Simulation summary

Compound	Space group	Case	Functional	Remark	Result	expt.
orthorhombic Zr2TiGeO8	No. 65	sulfur replacing oxygen (next to 1 Ge and 2 Zr), sublattice concentration 1/32	HSE	-	calculated widest gap near the Fermi level 2.392 eV; calculated gap between filled and empty levels 2.392 eV	-
monoclinic SiSe2	No. 14	-	HSE06+D3(BJ)	-	calculated widest gap near the Fermi level 3.211 eV; calculated gap between filled and empty levels 3.211 eV	SiSe2 (phase not stated): band gap 2.4 eV
trigonal ScInGaN3	No. 164	titanium replacing scandium, sublattice concentration 1/8	HISS	doubtful	calculated widest gap near the Fermi level 2.054 eV	-
trigonal BaInCrF6	No. 156	cadmium replacing indium, sublattice concentration 1/6	r²SCAN	-	calculated widest gap near the Fermi level 1.055 eV; calculated gap between filled and empty levels 1.022 eV	-
orthorhombic ordered In0.2Al0.8N	No. 44	-	HSE	-	calculated widest gap near the Fermi level 3.408 eV; calculated gap between filled and empty levels 3.408 eV	In0.2Al0.8N (alloy, P63mc): band gap 4.44 eV (film, in the basal plane, 300 K, spectroscopic ellipsometry)
Al6C3N2	R-3m	Co substituting for Al (next to 3 C), 1 in 18	B3LYP	doubtful	calculated widest gap near the Fermi level 0.592 eV; net spin moment of the cell 2 μB	-
triclinic Rb2CuTaSe4	No. 2	zinc replacing copper, sublattice concentration 1/4	DSH	-	calculated widest gap near the Fermi level 2.270 eV; calculated gap between filled and empty levels 1.085 eV; net spin moment of the cell 1 μB; largest spin moment on one atom 0.506 μB	-
Cd3SSeTe	Pm	neutral Se-on-S antisite (site 1 of 2), 24-atom cell	HSE	-	calculated widest gap near the Fermi level 1.230 eV; calculated gap between filled and empty levels 1.230 eV	-
trigonal CdHg2Zn3S6	No. 156	-	optB88-vdW	-	calculated widest gap near the Fermi level 0.503 eV; calculated gap between filled and empty levels 0.503 eV	-
tetragonal Cd2Zn2SeTe3	No. 115	bismuth replacing tellurium (next to 4 Cd), sublattice concentration 1/12	sX-LDA	doubtful	calculated widest gap near the Fermi level 0.384 eV; net spin moment of the cell 1 μB	-
trigonal SrBi2O6	No. 162	gold replacing bismuth, sublattice concentration 1/6	GW (G0W0 from r2SCAN)	-	calculated widest gap near the Fermi level 3.176 eV; calculated gap between filled and empty levels 3.176 eV	undoped SrBi2O6 (P-31m): optical gap 1.93 eV (diffuse reflectance)
tetragonal Ca4Bi2O	No. 139	-	GGA-PBEsol	-	calculated widest gap near the Fermi level 0.729 eV; calculated gap between filled and empty levels 0.729 eV	-
GaAl3P3Sb	P3m1	neutral Al vacancy (next to 4 P), 32-atom cell	M05	doubtful: the run may have ended in a false, metastable or unconverged electronic or spin state	calculated widest gap near the Fermi level 0.590 eV; net spin moment of the cell 0.500 μB; largest spin moment on one atom 0.101 μB	-
KSrSb	P63/mmc	-	DD-r2SCANH	doubtful: the step to a band edge, which was taken from another method's bands, may not hold here	calculated widest gap near the Fermi level 1.483 eV; calculated gap between filled and empty levels 1.483 eV	-
tetragonal BaCa2Ti2H14	No. 139	-	DFT-LDA	-	calculated widest gap near the Fermi level 1.386 eV; calculated gap between filled and empty levels 1.386 eV	-
Ca4Hf4Ge4O19Cl	C2	-	r²SCAN	-	calculated widest gap near the Fermi level 3.940 eV; calculated gap between filled and empty levels 0.000 eV	-
orthorhombic Zn6S3Se2Te	No. 21	neutral sulfur monovacancy (site 1 of 2), 24-atom supercell	AK13	-	calculated widest gap near the Fermi level 2.510 eV; calculated gap between filled and empty levels 2.510 eV	-
β-K2SO4-type Ba2SiO4	-	yttrium replacing barium (7-fold site), sublattice concentration 1/8	WC	-	calculated widest gap near the Fermi level 4.407 eV; calculated gap between filled and empty levels 0.000 eV	-
cubic LiZrNiIn	No. 216	palladium replacing nickel, sublattice concentration 1/8	HSE	-	calculated widest gap near the Fermi level 0.738 eV; calculated gap between filled and empty levels 0.738 eV	-
rutile (TiO2)	-	bromine replacing oxygen, sublattice concentration 1/32	HISS	doubtful: the cell isn't fully relaxed	calculated widest gap near the Fermi level 2.403 eV; calculated gap between filled and empty levels 2.403 eV; net spin moment of the cell 1 μB; largest spin moment on one atom 0.754 μB	undoped TiO2 (rutile, P42/mnm): band gap 3.0 eV (direct)
triclinic Li2SnI4	No. 2	indium replacing tin, sublattice concentration 1/5	HSE	-	calculated widest gap near the Fermi level 1.538 eV; calculated gap between filled and empty levels 0.000 eV	-
monoclinic Ba2ZnAsSb	No. 11	-	HSE	-	calculated widest gap near the Fermi level 0.918 eV; calculated gap between filled and empty levels 0.918 eV	-
orthorhombic K2AgSb	No. 63	-	HSE	-	calculated widest gap near the Fermi level 1.680 eV; calculated gap between filled and empty levels 1.680 eV	-
stannite Cu2HgGeS4	No. 121	-	HSE	-	calculated widest gap near the Fermi level 1.181 eV; calculated gap between filled and empty levels 1.181 eV	Cu2HgGeS4 (high-temperature orthorhombic, Pmn21): band gap 1.6 eV